compound & space group & theory & formation energy [eV/atom] & experimental value \\
\hline
SiP₄SeCl₂ & P1̄ & r²SCAN+rVV10 & -0.53 & - \\
LaTaON₂ & Pna2₁ & rev-vdW-DF2 & -2.16 & - \\
GeSiC2 & P-4m2 & r²SCAN+rVV10 & 0.01 & - \\
BP & R3m & r²SCAN+rVV10 & -0.49 & BP (F-43m): formation enthalpy -115.5 kJ/mol (298 K, fluorine combustion calorimetry) \\
IrTe₃ & Im3̄ & r²SCAN+rVV10 & -0.02 & - \\
ferroelectric NaNO₂ & - & r²SCAN+rVV10 & -0.98 & formation enthalpy -358.7 kJ/mol (298.15 K, evaluated value quoted from National Bureau of Standards Technical Note 270) \\
Mg₃Ta₃Nb₃O₁₁ & P3m1 & r2SCAN & -2.69 & - \\
CoNi2Si6 & Immm & r2SCAN & -0.41 & - \\
(NO)(CO₂)(BF₄) & P1̄ & r²SCAN+rVV10 & -1.84 & - \\
GaBO₃ & P2₁ & r2SCAN & -2.25 & - \\
Ti₂FeRu & Fm3̄m & revTPSS & -0.57 & - \\
Cu₃Al₄Si₄ & Ibam & PBEsol & -0.01 & - \\